First-principles data

formula; space group; system; theory; remark; result; experimental value
PtNiGeSi; Pmc21; -; DFT (PBEsol); -; "lowest optical phonon frequency at Γ (imaginary shown as negative) 91.46 1/cm; total EPC strength λ 0.246; electronic mean free path at T = 300 K 10.96 nm"; -
LaAu4Zn; F-43m; fixed LaPt4Zn cell; DFT (r2SCAN); -; "D(E) averaged from about 0.2 eV below to about 0.2 eV above E_F 0.484 states/eV per atom; direction-averaged Drude plasma frequency 3.284 eV; directionally averaged resistivity–mean free path product 17.81 10⁻¹⁶ Ω m²"; -
Cd2SnPbGe2P2As2; P1; -; rVV10; -; D(E) averaged from about 0.2 eV below to about 0.2 eV above E_F 0.118 states/eV per atom; -
InS; P6_3/mmc; -; HSE06+D3; -; mean atomic volume 26.8 Å^3/atom; InS (Pnnm): volume 23.29 Å³/atom (diffraction)
Rb2LiIrBr6; P-3m1; +1.2% (11-20) biaxial strain; RS-DDH; -; calculated lowest direct bandgap 4.330 eV; -
InSn; P4/mmm; +2% strain along the [100] axis, no transverse cell relaxation; hybrid DFT (HSE06); -; calculated electronic band gap 0.00 eV; unstrained InSn (phase not stated): band gap 0 eV (a metal, no gap)
ordered Sn0.25Ge0.75Se0.25Te0.75; Pm; -1% (001) biaxial strain; r2SCAN+rVV10; -; mean atomic volume 27.8 Å^3/atom; -
TaW2Mo5; I4/mmm; -; hybrid DFT (HSE06); doubtful: it includes the strain energy of another functional's geometry; formation enthalpy -0.09 eV per atom; -
Sr2CdO3; I4/mmm; 8 GPa; DFT (PBEsol); doubtful; lowest optical phonon frequency at Γ (imaginary shown as negative) 90.23 1/cm; -
EuAuGe; P-6m2; -; DFT (PBEsol); -; "D_calc 10.75 g cm⁻³; avg. NN distance r_NN 2.801 Å; length of lattice vector a 4.513 Å; c 3.693 Å; mean distance between the europium site and the 12 closest atoms 3.193 Å"; -
PtPbSbO6; P312; -; MACE-MPA-0 (machine-learned potential); -; lowest optical phonon frequency at Γ (imaginary shown as negative) 68.65 1/cm; -
KAgF2; P6_3/mmc; -; DD-PBE0; -; calculated electronic band gap 5.89 eV; -
WSiGe; P3_212; fixed TaSiGe cell; DFT (PBEsol); without LO-TO splitting; ω_max(Γ) 349 1/cm; -
PtCuAl2; I4/mmm; -; PET-OMat-S (machine-learned potential); doubtful: it relaxed to a cell whose proportions differ from the given one's by over 8%; "elastic stiffness constant C44 73.46 GPa; Poisson's ratio (Voigt–Reuss–Hill average) 0.385; polycrystalline longitudinal sound velocity 4.750 km s⁻¹; transverse acoustic velocity v_T in polycrystalline form 2.058 km s⁻¹; Θ_D (elastic) 287.2 K"; -
KLiPdF6; P312; -; mBEEF; -; mean atomic volume 15.1 Å^3/atom; -
BaIn2Ga2; I4/mmm; +1.2% (110) biaxial strain; PET-MAD-S 1.6 (machine-learned potential); without LO-TO splitting; ω_max(Γ) 194 1/cm; -
HfW2ZrSi4; Pm; -; MACE-MPA-0 (machine-learned potential); -; K_0 162 GPa; -
Ga4SnSb2Te; I-42m; -; DFT (PBEsol); without LO-TO splitting; ω_max(Γ) 232 1/cm; -
NiCo2Sn2; P-6m2; -; PBEsol+SOC; not the ground state; net magnetic moment μ 0.40 Bohr magnetons per atom; -
ordered Zn0.5Cd0.5O; P-6m2; -; DFT (PBEsol); doubtful: the cell and its end members may not have kept one structure; enthalpy of mixing ΔH_mix from the P63/mmc end members CdO and ZnO 114.8 meV/atom; -
TiTaCo2Ge2; P4mm; -; PBEsol+SOC; -; calculated electronic band gap 0.00 eV; -
BaPdO3; C2/m; -; DFT (r2SCAN); doubtful; reciprocal of the direction-averaged inverse hole effective mass 2.414 m_0; -
TaFeCoSi; F-43m; -; r2SCAN+rVV10; -; mean atomic volume 12.3 Å^3/atom; -
Sn2TiS2Se4; P-3m1; -; rev-vdW-DF2; -; calculated lowest direct bandgap 0.212 eV; -